Formula  Symmetry  System  measured  Theory  Remark  Result
Fe3Co2Ni3  P4mm  -  -  GAM  doubtful: it includes the strain energy of another functional's geometry  formation enthalpy 0.03 eV atom⁻¹
RuIr3  R-3m  (11-20) surface, 5.4 Å film  -  r²SCAN  -  calculated Eg 0.00 eV
NaRbS  P4/nmm, #129  (1 0 0) surface plane, 11.6 Å thick  -  SCAN  -  electron affinity χ 1.47 eV
Ba2IrO6  P63mc, #186  Pt atom occupying an Ir lattice site (Pt(Ir)), sublattice concentration 1/4  -  r²SCAN  -  lattice parameter along the a axis 5.727 Å; unit-cell parameter c 9.299 Å; average distance from the dopant site to its 6 nearest neighbors 1.913 Å; per-atom volume change ΔV/V0 0.180 %
RhO2  Pa-3  (001) surface, 14.4 Å film  -  HSE06  -  calculated Eg 0.00 eV
SiY2Zn  C2/m, #12  -  -  WC  -  D(E) averaged from about 0.4 eV below to about 0.4 eV above EF 0.542 states/eV per atom
V3InC2  P63/mmc  neutral In-on-V antisite (3-fold site), 48-atom cell, from the pure elements  -  r²SCAN  -  E_f 3.59 eV
ZrGeO4  I41/amd  -  ZrGeO4 (I41/a): volume 10.41 Å³/atom (diffraction)  r2SCAN+rVV10  -  mean atomic volume 11.7 Å3/atom
Al2IrRh  Fm-3m, #225  (1 1 0) surface plane, 8.4 Å thick  -  r2SCAN+SOC  -  specific surface energy 2.07 J/m2
TaMo3Se6Te2  P1  -  -  vdW-DF-cx  -  D(E) averaged from about 0.4 eV below to about 0.4 eV above EF 0.389 states/eV per atom
MoS8Ta2W  Pmm2, #25  -  -  rVV10  -  bulk modulus B0 56 GPa
BiO3Sc  P21/c, #14  (0 0 1) surface plane, 11.3 Å thick  -  HSE06  -  specific surface energy 0.38 J/m2